DFT-PBEsol predicts that wurtzite aluminum nitride (under uniaxial strain of -1.6% in the [112̄0] direction) has a harmonic mean of the directional hole effective masses of 0.725 mₑ, an energy difference ΔE with respect to the unstrained lattice of 2.783 meV atom⁻¹ and a σ_uniaxial (tensile > 0) of -5.288 GPa.
MACE-MPA-0 (machine-learned potential) predicts that Ge₃Ta₂Zr (P3̄m1) has a K0 of 137 GPa.
DFT-PBE predicts that Pb2CrMoO8 (I-4m2) (remark: doubtful) has a heat of formation of -1.78 eV/atom.
DFT (r2SCAN) predicts that strontium carbide-II (remark: without LO-TO splitting) has a highest-frequency Γ mode without LO–TO splitting of 1915 cm-1. When SrC2 (I4/mmm) is measured, the highest zone-centre phonon is 1850 cm⁻¹ (powder).
PBE+D3(BJ) gives Mo₂NbS₈Ta (P6̄m2) (at a pressure of 2 GPa) (remark: doubtful) an electronic DOS in a window of about ±0.4 eV centered on the Fermi energy of 0.346 states/eV per atom.
DFT (LDA) predicts that PbTaNb2O6 (Amm2) has a volume of 12.4 A^3/atom.
r²SCAN+rVV10 gives MgAl2PbO6 (P4/mmm) a volume of 10.1 A^3/atom.
AM05 gives B2 AlRu (Pm3̄m) an electronic DOS in a window of about ±0.2 eV centered on the Fermi energy of 0.774 states/eV per atom and a mean Fermi speed of 5.696 10⁵ m/s.
DFT-PBEsol gives LaTl₃ (Pm3̄m) (same cell size and shape as LaIn₃) (remark: doubtful) a mean Fermi speed of 6.758 10⁵ m/s.
DFT-PBEsol gives O₄SiSn (P2₁) ([100]–[010] shear strain: +3.6%) an energy difference ΔE with respect to the unstrained lattice of 1.142 meV atom⁻¹ and a tangential stress of 0.682 GPa.
MACE-MPA-0 (machine-learned potential) gives Nb₂O₁₀Zr₃ (C2/m) a volume of 11.1 A^3/atom.
DFT (r2SCAN) predicts that S₄TaW (P3̄m1) (remark: doubtful: it includes the strain energy of another functional's geometry) has a heat of formation of -1.02 eV/atom.